Simulation summary

In experiments on Ba3SiO (orthorhombic inverse perovskite, Pnma) at ambient pressure, the band gap is 0.62 eV (ceramic, 300 K, diffuse reflectance). When orthorhombic Ba3SiO (Imma) (under 3 GPa) is calculated with DFT-HSE06, the calculated band-gap energy is 0.3 eV.